formula  space group  theory  calculated minimum vertical band gap [eV]  experimental value
InGa3Al2P6  Pmm2  hybrid DFT (HSE06)  2.111  -
Li3TaO4  I-42m  DSH  9.315  Li3TaO4 (alloy, Fm-3m): smallest direct gap = 4.95 eV (diffuse reflectance)
B1 BaO  -  DD-r²SCANH  4.180  smallest direct gap = 3.98 eV (NaCl type, single crystal, 2 K, direct gap at X point)
α-ZrBaP₂O₈  C2/m, monoclinic  hybrid DFT (HSE06)  6.171  -
MgTe  R-3m, rhombohedral  HSE06+D3(BJ)  2.973  MgTe (F-43m): band gap = 3.5 eV (quoted in the Experimental column of Table 1)
Sn₃HfS₆Se₂  C2/m, monoclinic  hybrid DFT (HSE06)  1.253  -
ordered Ga₀.₅Al₀.₅P₀.₂₅As₀.₇₅  R3m, rhombohedral  hybrid DFT (HSE06)  2.008  -
ScBiO₃  R-3, rhombohedral  revTPSS  2.377  -